Computed values

AcPuO₄ (R3̄m, no. 166) by DFT-r2SCAN => formation energy -3.41 eV per atom
cesium fluoroborate (I4₁/amd, no. 141) by DFT-PBE => volume 18.5 Å³ per atom; vs expt.: CsBF4 (Pnma): volume 18.12 Å³/atom (diffraction)
TlCuThTeSe₂ (Cmcm, no. 63) by DFT-HSE06 => magnetic moment 0.00 μB per atom
NaLuHgF₆ (P3̄, no. 147) by PBE0 => calculated least direct gap 6.18 eV, calculated band gap with spin-orbit coupling 5.96 eV, density 7.69 g/cm³, energy above competing phases 2 meV/atom